Calculated properties

Q: What does GGA-PBEsol give for ordered HgS₀.₅Se₀.₂₅Te₀.₂₅ in C2/m?
A: The volume per atom is 22.6 Å3/atom.

Task: estimate the optB88-vdW result for Hf3 O8 Sn1 in Immm.
Answer: calculated Eg (direct) 2.526 eV

Task: estimate the SevenNet-0+D3(BJ) (machine-learned potential) result for Ac1 O6 S1 Sc1 in P312.
Answer: c44 49.19 GPa, VRH Poisson's ratio 0.339, longitudinal sound velocity vl (polycrystalline) 5.570 km s⁻¹, transverse sound velocity vt of the polycrystalline aggregate 2.746 km s⁻¹ and Debye characteristic temperature from elastic data 391.6 K

Q: What does HISS give for Mg1 Rh5 in R32 (12 GPa)?
A: The N(E) within ~0.2 eV of EF is 0.797 states/eV per atom.

Task: estimate the AM05 result for La1 Ni1 Rh1 Y1 in Amm2 (remark: doubtful: it includes the strain energy of another functional's geometry).
Answer: formation energy -0.50 eV/atom

Task: estimate the MACE-MPA-0 (machine-learned potential) result for α-gallium nitride.
Answer: volume per atom 11.7 Å3/atom
Measurements on it find a volume of 11.52 Å³/atom (diffraction).

Task: estimate the HSE06 result for B4CO4 in I-4 (at 5 GPa).
Answer: calculated Eg 7.05 eV

Q: What does LDA (VWN) give for Fe5 W3 in P4/mmm (1.5 GPa)?
A: The N(E) within ~0.2 eV of EF is 0.877 states/eV per atom, the spin polarisation near the Fermi level is 3.53 % and the max. atomic spin moment ms is 1.980 μ_B.

Task: estimate the HSE03 result for Cu1 Ru1 Ti4 in P4/mmm.
Answer: N(E) within ~0.2 eV of EF 0.525 states/eV per atom

Task: estimate the HSE06 result for Ba4 Cl4 I1 Sb1 in Cm.
Answer: calculated Eg 2.30 eV

Task: estimate the PET-OMat-S (machine-learned potential) result for Hg2 Mg1 Se2 Te1 in Cm.
Answer: volume per atom 31.5 Å3/atom

Task: estimate the r²SCAN0 result for wurtzite indium phosphide ((10-10)-plane biaxial strain: -4.5%, cell clamped out of plane).
Answer: calculated Eg (direct) 2.652 eV
Experimentally, InP (P63mc) has a band gap of 1.42 eV (nanostructure, 300 K, photoluminescence).

Q: What does r²SCAN give for F2 Mn2 O1 Se2 Sr2 in I4/mmm (12 GPa)?
A: The volume per atom is 15.8 Å3/atom.

Task: estimate the optB88-vdW result for ordered LiTlS₀.₅Te₁.₅ in C2.
Answer: calculated Eg 0.48 eV

Q: What does r²SCAN give for Al2 In1 Sb4 Sc1 in I-4 (at the lattice parameters of InGaAl₂Sb₄)?
A: The frequency of the lowest Γ-point optical mode (negative values denote imaginary frequencies) is 39.95 cm⁻¹.

Task: estimate the r²SCAN result for Be3 Hg1 Te4 in P-43m (-3% isotropic strain within the (110) plane) (remark: doubtful).
Answer: mean electronic dielectric constant ε∞ 8.310 and isotropically averaged refractive index n(λ → ∞) 2.883

Task: estimate the GGA-PBEsol result for Ru3 V2 in I4/mmm.
Answer: bulk modulus B 267 GPa

Task: estimate the vdW-DF3-opt1 result for Ga1 Pt1 V1 in F-43m.
Answer: VRH Poisson's ratio 0.353, longitudinal sound velocity vl (polycrystalline) 4.826 km s⁻¹, transverse sound velocity vt of the polycrystalline aggregate 2.299 km s⁻¹ and Debye characteristic temperature from elastic data 302.3 K

Task: estimate the r²SCAN+D3(BJ) result for F1 S1 Sb1 in Pnma.
Answer: formation energy -1.26 eV/atom

Q: What does r²SCAN give for Hg4ZnS5 in I-4m2 (+0.5% uniaxial strain along [100])?
A: The strain-induced change in total energy is 0.095 meV atom⁻¹ and the applied uniaxial stress (σ > 0 for tension) is 0.247 GPa.

Task: estimate the vdW-DF-cx result for Al1 Zn3 in Cmmm.
Answer: volume per atom 15.0 Å3/atom

Q: What does r²SCAN give for Ga1 Pt1 W6 in Pm-3?
A: The electron-phonon resistivity at 300 K is 42.1 uOhm cm.

Task: estimate the GGA-PBEsol result for Al3 As2 P1 in P3m1.
Answer: frequency of the lowest Γ-point optical mode (negative values denote imaginary frequencies) 45.53 cm⁻¹, mean electronic dielectric constant ε∞ 9.117 and isotropically averaged refractive index n(λ → ∞) 3.019

Task: estimate the EAM (force field) result for Ag2 Au1 Pt1 in P4mm.
Answer: bulk modulus B 129 GPa

Q: What does LDA give for Ag2 Hg1 Se4 Si1 in Pmn2₁?
A: The volume per atom is 24.4 Å3/atom.

Q: What does PET-OMat-S (machine-learned potential) give for iron distannide (FeSn₂) in I4/mcm (remark: not the ground state)?
A: The volume per atom is 19.2 Å3/atom.
In the lab, FeSn2 (I4/mcm) shows a volume of 18.92 Å³/atom (295 K, diffraction).

Task: estimate the HSE06 result for Ag1 Cu1 Se4 Si1 Zn1 in I-4 (+1% isotropic strain within the (100) plane).
Answer: volume per atom 23.1 Å3/atom

Task: estimate the GGA-PBEsol result for ordered In₀.₂₅Ga₀.₂₅Al₀.₅As₀.₅Sb₀.₅ in P2.
Answer: volume per atom 27.0 Å3/atom

Task: estimate the GGA-PBEsol result for Cd1 H5 K1 Na2 in Immm (at the lattice parameters of KNa₂MgH₅) (remark: without LO-TO splitting).
Answer: highest optical phonon frequency at Γ 1476 cm⁻¹

Q: What does GGA-PBEsol give for Co1 Pt1 W1 in Imm2 (uniaxial strain ε = -1% along [010])?
A: The frequency of the lowest Γ-point optical mode (negative values denote imaginary frequencies) is 124.9 cm⁻¹.

Q: What does GGA-PBEsol give for ScInN2 in P2/m?
A: The formation energy is -0.93 eV/atom.

Task: estimate the HSE06 result for Au4 Ca1 In1 Zn1 in I-4m2.
Answer: c33 157.1 GPa, c44 11.22 GPa, VRH Poisson's ratio 0.401, longitudinal sound velocity vl (polycrystalline) 3.135 km s⁻¹, transverse sound velocity vt of the polycrystalline aggregate 1.272 km s⁻¹ and Debye characteristic temperature from elastic data 159.0 K